Calculated properties

Within DFT-r2SCAN, orthorhombic Hg3PbS3Te (Pmn2_1) is found to have a mean atomic volume of 28.5 Å³/atom.
Within HISS, HfFeIrAl (F-43m) (remark: doubtful) is found to have an effective mass of electrons of 0.95 m_e.
monoclinic Y4ZrTiZn6 (C2/m) was studied in DFT-r2SCAN, where its theoretical density equals 5.911 g/cm³, its a-axis lattice constant equals 14.62 Å, its b-axis length equals 4.901 Å, its unit-cell parameter c equals 8.471 Å and its conventional-cell β equals 124.8 deg.
Within DFT-PBEsol, monoclinic RbK3Zn2As2H2 (Pm) (-2.4% uniaxial strain parallel to [001]) (remark: without LO-TO splitting) is found to have a maximum zone-center phonon frequency (no LO-TO splitting) of 1295 cm⁻¹.
tetragonal K2TeBr4 (I4/mmm) was studied in DFT-PBEsol, where its C33 equals 17.09 GPa, its C44 equals 3.99 GPa, its Poisson's ratio (Voigt–Reuss–Hill average) equals 0.274, its speed of sound (longitudinal, polycrystalline) equals 2.299 km s⁻¹, its transverse elastic wave velocity in the polycrystal equals 1.284 km s⁻¹ and its Debye temperature Θ_D from the average sound velocity equals 130.0 K.
orthorhombic In5GaP4Sb2 (C222) (-0.5% uniaxial strain parallel to [010]) was studied in MACE-MPA-0 (machine-learned potential) (remark: without LO-TO splitting), where its maximum zone-center phonon frequency (no LO-TO splitting) equals 307 cm⁻¹.
Within HSE03+SOC, hexagonal BaP (P-62m) (at the lattice parameters of CaP) is found to have a calculated lowest direct band-gap energy E_dir of 0.339 eV.
Within DFT-PBEsol, trigonal Ta2ZrCN2 (P3m1) is found to have a lowest zone-centre optic mode frequency (negative when imaginary) of 97.57 cm⁻¹.
CsCl-type strontium monotelluride was studied in evGW@r²SCAN, where its calculated band-gap energy equals 1.79 eV. Experiment gives SrTe (Fm-3m) a smallest direct gap of 3.6 eV (optical spectroscopy).
Within PET-MAD-S 1.6 (machine-learned potential), rhombohedral CdAlF6 (R-3) is found to have a C44 of 28.06 GPa, a Poisson's ratio (Voigt–Reuss–Hill average) of 0.156, a speed of sound (longitudinal, polycrystalline) of 3.404 km s⁻¹, a transverse elastic wave velocity in the polycrystal of 2.174 km s⁻¹ and a Debye temperature Θ_D from the average sound velocity of 304.6 K.
In5GaN6 (C222) was studied in PET-MAD-S 1.6 (machine-learned potential), where its Debye temperature Θ_D from the average sound velocity equals 405.6 K.
Within HISS, V4AgCuC2 (P-6m2) is found to have a D(E) averaged from about 0.2 eV below to about 0.2 eV above E_F of 0.582 states/eV per atom.